Computed values

Q: What does SevenNet-0 (machine-learned potential) give for Nb (Fddd)?
A: The volume is 18 Å^3/atom.
Experiment gives Nb (Im-3m) a volume of 18.07 Å³/atom (diffraction).